Formula & Symmetry & Case & lab value & Theory & Atomic volume [Å³ per atom] \\
\hline
Cl6 Cs2 Ge1 Sn1 & #123 & - & - & DFT-PBEsol & 31.0 \\
rock-salt SnSe & Fm-3m & - & volume = 27.27 Å³/atom (diffraction) & DFT-PBE & 28.3 \\
Cd3 S2 Se1 & #156 & - & - & Stillinger-Weber (force field) & 25.8 \\
Pb3 V1 & #223 & - & - & PW91 & 27.3 \\
Cu5 Pt3 & #187 & - & - & DFT-r2SCAN & 13.8 \\
As1 Ga1 In2 N2 & #156 & +2% axial strain in the [0001] direction & - & DFT-PBE & 18.5 \\
O8 Si3 Zr1 & #160 & - & - & MACE-MPA-0 (machine-learned potential) & 20.3 \\
Ni1 Ru1 Si2 & #4 & - & - & DFT-PBEsol & 12.0 \\